DFT results

Within MACE-MPA-0 (machine-learned potential), ordered HgSe0.5Te0.5 (R3m, no. 160) (at p = 1.5 GPa) (remark: without LO-TO splitting) is found to have a highest optical phonon frequency at Γ of 145 cm⁻¹.
Within PET-OMat-S (machine-learned potential), CaTi2S4 (Imma, no. 74) (remark: without LO-TO splitting) is found to have a highest optical phonon frequency at Γ of 385 cm⁻¹.
Within DFT-PBE, beta-brass (CuZn) (Pm-3m, no. 221) (at p = 5 GPa) (remark: without LO-TO splitting) is found to have a highest optical phonon frequency at Γ of 213 cm⁻¹.
Within DFT (LDA), MoSeTe (P-6m2) (-3% biaxial strain in the (0001) plane, other dimensions held) (remark: without LO-TO splitting) is found to have a highest optical phonon frequency at Γ of 349 cm⁻¹.
Within PET-OMAD-S (machine-learned potential), GaAl6BSb8 (P-42m, no. 111) (remark: without LO-TO splitting) is found to have a highest optical phonon frequency at Γ of 482 cm⁻¹.
Hf2WC3 (I4/mmm) was studied in DFT (r2SCAN) (remark: without LO-TO splitting), where its highest optical phonon frequency at Γ equals 694 cm⁻¹.
Within DFT (LDA), InAs ([111] axis strained uniaxially by -1.5%) (remark: without LO-TO splitting) is found to have a highest optical phonon frequency at Γ of 219 cm⁻¹. When unstrained InAs (zinc blende, F-43m) is measured, the highest zone-centre phonon is 218.7 cm⁻¹ (300 K, micro-Raman backscattering).
ordered In1.5Al1.5N2P (Cm, no. 8) was studied in PET-OMat-S (machine-learned potential) (remark: without LO-TO splitting), where its highest optical phonon frequency at Γ equals 706 cm⁻¹.
Within MACE-MPA-0 (machine-learned potential), NbP (I41md, no. 109) (remark: without LO-TO splitting) is found to have a highest optical phonon frequency at Γ of 280 cm⁻¹. As measured, NbP (I41md) has a highest zone-centre phonon of 391 cm⁻¹ (single crystal, Raman at room temperature).
Ge3HfSn2S9 (Cmmm, no. 65) was studied in PET-OMat-S (machine-learned potential) (remark: without LO-TO splitting), where its highest optical phonon frequency at Γ equals 392 cm⁻¹.
Within SevenNet-0 (machine-learned potential), Pt3B (Pnma, no. 62) (remark: without LO-TO splitting) is found to have a highest optical phonon frequency at Γ of 505 cm⁻¹.
Within PET-MAD-S 1.6 (machine-learned potential), SiGe (Pmma) (remark: without LO-TO splitting) is found to have a highest optical phonon frequency at Γ of 481 cm⁻¹. As measured, Si0.5Ge0.5 (diamond-type random alloy, Fd-3m) has a highest zone-centre phonon of 490 cm⁻¹ (film, 300 K, Raman scattering).
Within PBE+rVV10L, ordered In0.5Al0.5N (P3m1, no. 156) (remark: without LO-TO splitting) is found to have a highest optical phonon frequency at Γ of 698 cm⁻¹.
Within DFT-PBEsol, InS (Fm-3m) (remark: without LO-TO splitting) is found to have a highest optical phonon frequency at Γ of 133 cm⁻¹. Measurements on InS (Pnnm) find a highest zone-centre phonon of 317.6 cm⁻¹ (single crystal, 300 K, Raman scattering).
SiC (P-6m2, no. 187) ([1-100] axis strained uniaxially by +2%) was studied in r²SCAN+rVV10 (remark: without LO-TO splitting), where its highest optical phonon frequency at Γ equals 1000 cm⁻¹. Experiment gives unstrained SiC (3-layer polytype, F-43m) a highest zone-centre phonon of 795 cm⁻¹ (Raman).
Within DFT (r2SCAN), trigonal Te (P3221, no. 154) ([0001] axis strained uniaxially by +3.6%) (remark: without LO-TO splitting) is found to have a highest optical phonon frequency at Γ of 135 cm⁻¹. In the lab, unstrained Te (P3221) shows a highest zone-centre phonon of 142 cm⁻¹ (Raman).